According to TASK, C4H8N10O8 (P-1) (at 6 GPa) (remark: doubtful) has a CBM effective mass of 4.09 m₀.
At the MACE-MPA-0 (machine-learned potential) level, ZnWN2 (P63/mmc) (remark: doubtful: it relaxed to a cell whose proportions differ from the given one's by over 8%) shows a lowest ω$_{opt}$(Γ) (< 0 if imaginary) of -72.64 cm⁻¹.
At the SCAN level, SnPt3Te8 (P2/m) (remark: doubtful: it includes the strain energy of another functional's geometry) shows an enthalpy of formation of -0.4 eV atom⁻¹.
At the rVV10 level, Ge$_{20}$H$_{46}$N$_2$O$_2$Zn$_2$ (P$\bar{1}$) shows a V/N of 14 Å³/atom.
At the SevenNet-l3i5 (machine-learned potential) level, Cu$_2$HgTiS$_4$ (copper mercury titanium sulfide) (I$\bar{4}$2m) (+1.5% uniaxial strain along [100]) shows a total energy per atom referenced to zero strain of 0.371 meV per atom and a tension-positive uniaxial stress of 0.395 GPa.
At the SevenNet-0 (machine-learned potential) level, ZnPb2Sn2Te5 (R3m) (remark: without LO-TO splitting) shows a highest Γ-point phonon frequency of 139 cm⁻¹.
At the MACE-MPA-0 (machine-learned potential) level, K$_2$TaBr$_6$ (potassium tantalum bromide) (Fm$\bar{3}$m) (+1.2% uniaxial strain along [110]) shows a V/N of 35 Å³/atom.
At the GW (G₀W₀@r2SCAN) level, Pb3SSeTe (Imm2, No. 44) (on the lattice of Sn3SSeTe) shows a calculated bandgap of 0.5 eV.
According to PET-OMat-S+D3(BJ) (machine-learned potential), NaBaHgSb (F-43m) (remark: without LO-TO splitting) has a highest Γ-point phonon frequency of 125 cm⁻¹.
According to DFT (PBEsol), NiPt2Cu5 (Pmmm) has a density of states within about 0.2 eV of the Fermi energy of 0.754 states/eV per atom.
According to r2SCAN meta-GGA, Hf$_3$NbN (hafnium niobium nitride) (Pm$\bar{3}$m) has a length of lattice vector a of 4.436 angstrom, a volumetric mass density of 12.22 g/cm^3 and a mean nearest-neighbour distance of 2.402 angstrom.
At the PET-OMat-S (machine-learned potential) level, BaYCuTe2Se (Cmc21) shows a V/N of 30 Å³/atom.
According to rev-vdW-DF2, epsilon-TeI$_4$ (+2.4% biaxial strain in the (001) plane) has a CBM effective mass of 1.62 m₀.
At the DFT-LDA level, PbSiC$_2$ (Pmm2) (at 2 GPa) shows a density of states within about 0.2 eV of the Fermi energy of 0.328 states/eV per atom.
According to AM05, chalcopyrite AgAlS$_2$ has a calculated bandgap of 1.9 eV. Experiment gives AgAlS2 (I-42d) a band gap of 3.13 eV (single crystal, room-temperature gap).
At the DFT (PBEsol) level, ZnPbHg$_4$S$_2$Se$_4$ (Cm) shows a V/N of 28 Å³/atom.